Simulation summary

Within r²SCAN, intermetallic BaCa2Y (space group #123) is found to have a lowest optical-branch frequency at the BZ center (negative for an imaginary mode) of 51.94 1/cm.
Within GGA-PBEsol, gold magnesium zinc arsenide (Au2MgZnAs2) (space group #115) (remark: without LO-TO splitting) is found to have an ω_max(Γ) of 228 1/cm.
silver copper bismuth selenide (AgCuBi2Se4) (space group #82) (at p = 4 GPa) was studied in PET-OMAD-S+D3(BJ) (machine-learned potential) (remark: without LO-TO splitting), where its ω_max(Γ) equals 253 1/cm.
Within r²SCAN, SrAlSi2 (space group P-3m1) (on the lattice of LaAlSi2) is found to have a ⟨dNN⟩ of 2.636 angstrom and a mean bond length between the Sr site and its 12 nearest neighbours of 3.306 angstrom.
Within r²SCAN, WC-type MoN (space group P-6m2) is found to have a lowest optical-branch frequency at the BZ center (negative for an imaginary mode) of 497.5 1/cm.
Within GLLB-SC, TlHSe (space group I4mm) is found to have a harmonic average of the effective mass of holes over crystal directions of 0.453 m0.
Within GGA-PBEsol, tetragonal PbTiO3 (space group #99) (+4.5% shear deformation between [110] and [001]) (remark: doubtful: it relaxed to a cell whose proportions differ from the given one's by over 8%) is found to have a strain energy per atom of 4.499 meV atom⁻¹ and a shear stress of 2.579 GPa.
intermetallic Hf2Sn (space group #65) ((100) in-plane biaxial strain of +1%) was studied in PET-OMat-S (machine-learned potential) (remark: without LO-TO splitting), where its ω_max(Γ) equals 166 1/cm.
Within GGA-PBEsol, potassium barium ruthenium oxide (KBaRu2O6) (space group #47) (at the lattice parameters of KBaTi2O6) is found to have a mean bond length between the Ru site and its 6 nearest neighbours of 1.978 angstrom.
Within PBEsol on HSE06 bands+SOC, sodium gold oxide (NaAuO2) (space group #12) is found to have a 300 K electron mobility averaged over x, y and z of 34.27 cm²/Vs.
Within GGA-PBEsol, palladium silicide (Pd2Si) (space group #189) is found to have a phonon-induced electrical resistivity parallel to the basal plane at 300 K of 22.82 μΩ cm, a ρc (phonon-limited, 300 K) of 16.34 μΩ cm, an electron-phonon coupling parameter of 0.308 and an electron mean free path at 300 K of 9.986 nm. In the lab, it shows a resistivity of 18.91 μΩ cm (single crystal, in the basal plane, 293 K) and a resistivity of 13.73 μΩ cm (single crystal, along c, 293 K).
Cd4SSeTe2 (space group P3m1) was studied in Stillinger-Weber (force field), where its lowest optical-branch frequency at the BZ center (negative for an imaginary mode) equals 41.93 1/cm.
CdSiP2 chalcopyrite was studied in DFT-LDA, where its average volume per atom equals 20.4 Å³ per atom.
Within GGA-PBEsol, LiZnP (space group P63mc) is found to have an average volume per atom of 14.7 Å³ per atom. Measurements on LiZnP (F-43m) find a volume of 16.08 Å³/atom (diffraction).
Within HSE, intermetallic AuAg4In (space group #10) is found to have a calculated bandgap energy of 0.00 eV.
ZrGe2O6 (space group Cm) was studied in DFT-LDA (remark: doubtful: it includes the strain energy of another functional's geometry), where its ΔEf equals -2.56 eV/atom.
Mg5S3Se2 (space group Cm) (+2.4% biaxial strain in the (001) plane, other dimensions held) was studied in GGA-PBEsol, where its static relative permittivity equals 7.3.
intermetallic Ba4Mg4CuAg3 (space group #107) was studied in PET-MAD-S 1.6 (machine-learned potential), where its incompressibility equals 26 GPa.
Within r2SCAN-L, intermetallic BaAg2ZnSn (space group #44) (remark: doubtful: it includes the strain energy of another functional's geometry) is found to have a ΔEf of -0.31 eV/atom.
Within BLYP, TiTe2 (space group Fd-3m) is found to have a lowest optical-branch frequency at the BZ center (negative for an imaginary mode) of -36.77 1/cm.
Pd3Pt5Ag (space group Imm2) was studied in EAM (force field), where its vt (polycrystal) equals 1.905 km s⁻¹ and its elastic Debye temperature θD equals 260.6 K.
ordered Sc0.5Ga0.5N (space group #31) was studied in r2SCAN+SOC, where its calculated direct gap Eg,dir equals 3.034 eV.
VNb3C2P2 (space group #156) was studied in r²SCAN, where its average volume per atom equals 13.0 Å³ per atom.
Within r²SCAN, Cs2V2Br5Cl (space group #38) (remark: not the ground state) is found to have a total magnetic moment per atom of 0.60 μB/atom.
Within SevenNet-l3i5 (machine-learned potential), CuGeAsSe (space group #160) is found to have an incompressibility of 55 GPa.
Within HSEsol+SOC, intermetallic SrMgAu2Al2 (space group #164) is found to have an electronic density of states near the Fermi level (within about 0.2 eV) of 0.299 states/eV per atom.
Within GGA-PBEsol, D019 WCo3 ((0001) in-plane biaxial strain of -1%) is found to have an average volume per atom of 11.0 Å³ per atom. Experiment gives unstrained WCo3 (P63/mmc) a volume of 11.69 Å³/atom (diffraction).
Within HSE, intermetallic PdCu4 (space group #87) is found to have an electronic density of states near the Fermi level (within about 0.2 eV) of 0.245 states/eV per atom.
gallium tantalum oxide (GaTaO4) (space group #65) was studied in optB88-vdW, where its lowest optical-branch frequency at the BZ center (negative for an imaginary mode) equals 93.30 1/cm.
Within PET-MAD-S 1.6 (machine-learned potential), Ti5VC3N3 (space group #156) is found to have an elastic stiffness coefficient c44 of 197.5 GPa, a Poisson's ratio (Hill) of 0.233, a longitudinal acoustic velocity (polycrystalline average) of 9.777 km s⁻¹, a vt (polycrystal) of 5.772 km s⁻¹ and an elastic Debye temperature θD of 893.4 K.
Within r²SCAN, K2PbSTe (space group #11) is found to have a static relative permittivity of 9.3.
Within HSE, Ca2NI (space group #194) (at p = 1.5 GPa) is found to have a calculated direct gap Eg,dir of 3.569 eV.